Calculated properties

When cubic SZn is calculated with r2SCAN, the optical dielectric constant calculated with r2SCAN is 5.43. In experiments on SZn (F-43m), the electronic permittivity is 5.2 (sphalerite).

When α-GaLiO<sub>2</sub> is calculated with r2SCAN, the optical dielectric constant calculated with r2SCAN is 3.46. In the lab, GaLiO2 (Pna21) shows an electronic permittivity of 3.017 (along c, ellipsometry).

When demicheleite-(Cl) (BiSCl) [Pnma] is calculated with r2SCAN, the optical dielectric constant calculated with r2SCAN is 7.44.

We ran r2SCAN on AlO<sub>4</sub>Ta [I4<sub>1</sub>md] and found that its optical dielectric constant calculated with r2SCAN is 4.31.

When SD-Li<sub>2</sub>NO<sub>2</sub>P is calculated with r2SCAN, the optical dielectric constant calculated with r2SCAN is 2.85.

We ran r2SCAN on scheelite-type BaO<sub>4</sub>W [I4<sub>1</sub>/a] and found that its optical dielectric constant calculated with r2SCAN is 3.27.

We ran r2SCAN on K2Mg2(SO4)3 [P213] and found that its optical dielectric constant calculated with r2SCAN is 2.37.